Calculated properties

* B2 AuCd (Pm3̄m): BLYP compression modulus 94 GPa
* δ-hafnium nitride: DFT (PBEsol) (remark: doubtful) compression modulus 294 GPa; vs experimental value: bulk modulus 260 GPa
* orthorhombic scandium gallium nitride (Sc₃GaN₄) (Pmmm): r2SCAN+rVV10 compression modulus 219 GPa
* rhombohedral yttrium aluminum nitride (YAlN₂) (R3̄m): DFT (PBE) compression modulus 186 GPa
* CdHgS2 (P-4m2): Stillinger-Weber (force field) compression modulus 65 GPa
* monoclinic B₂NP (Cm): GFN1-xTB (tight binding) compression modulus 190 GPa
* fcc Fe (Fm-3m): DFT (PBEsol) (remark: not the ground state; doubtful) compression modulus 301 GPa; vs experimental value: bulk modulus 127 GPa (fcc, zero-pressure value from linear pressure fit, synchrotron X-ray diffraction)
* rhombohedral indium palladium bismuth antimonide (InPd₂BiSb₂) (R3m): PET-OMat-S (machine-learned potential) compression modulus 78 GPa
* trigonal calcium zinc oxide (CaZn₃O₄) (P3m1): DFT (PBEsol) compression modulus 120 GPa
* FeSi-type cobalt monogermanide: DFT (PBEsol) compression modulus 188 GPa
* cubic SZO (Pm3̄m): DFT (PBEsol) compression modulus 169 GPa; vs experimental value: SrZrO3 (Pnma): bulk modulus 157 GPa (powder, quoted from McKnight et al. and Knight and Bull)
* In2AsSb (P-4m2): PBE+D3(BJ) compression modulus 47 GPa
* InAlO3 (R3c): SevenNet-0 (machine-learned potential) compression modulus 161 GPa
* trigonal CdZn₅S₃Se₃ (P3m1): Stillinger-Weber (force field) compression modulus 74 GPa
* monoclinic Ti₂HfCN₂ (C2/c): PET-MAD-S 1.6 (machine-learned potential) compression modulus 238 GPa
* tetragonal CoNiAl intermetallic (I4mm): PET-OMat-S (machine-learned potential) compression modulus 161 GPa